SnSi3O8 (space group C2, no. 5) / rigid-ion Morse (force field) / Voigt–Reuss–Hill shear modulus 21.66 GPa / aggregate Young's modulus Y (VRH) 37.65 GPa / Poisson's ratio (Hill) -0.131 / longitudinal sound velocity v_l (polycrystalline) 3.539 km s⁻¹ / transverse wave speed c_T in a polycrystalline solid 2.643 km s⁻¹ / Debye characteristic temperature from elastic data 344.7 K
Pd9MnW2 (space group P4/mmm, no. 123) / DFT (r2SCAN) / transverse wave speed c_T in a polycrystalline solid 2.569 km s⁻¹ / Debye characteristic temperature from elastic data 347.6 K
Mo2Co2Al (space group Immm) / SevenNet-0 (machine-learned potential) / volume per atom 14 Å³ per atom
CuLaGe (space group P-6m2, no. 187), +0.75% biaxial strain in the (0001) plane / WC / DOS within ~0.2 eV of E_F 0.661 states/eV per atom / avg. Fermi velocity v_F 2.581 10⁵ m/s / strain energy E_s 1.391 meV atom⁻¹ / mean biaxial stress (tension positive) 1.343 GPa
NiSi (space group C2/c, no. 15) / DFT-PBEsol / formation energy per atom -0.4 eV per atom; vs expt.: NiSi (Pnma): formation enthalpy -86.3 kJ/mol
CaPb4Te5 (space group R-3m, no. 166) / SCAN / calculated energy gap 1.1 eV
RuAg3F7 (space group Cm, no. 8) / SevenNet-0 (machine-learned potential) / volume per atom 16 Å³ per atom
MnMg7O8 (space group P4/mmm, no. 123), +0.5% uniaxial strain along [110] / DFT (r2SCAN) / mean transverse strain ε_trans -0.097 %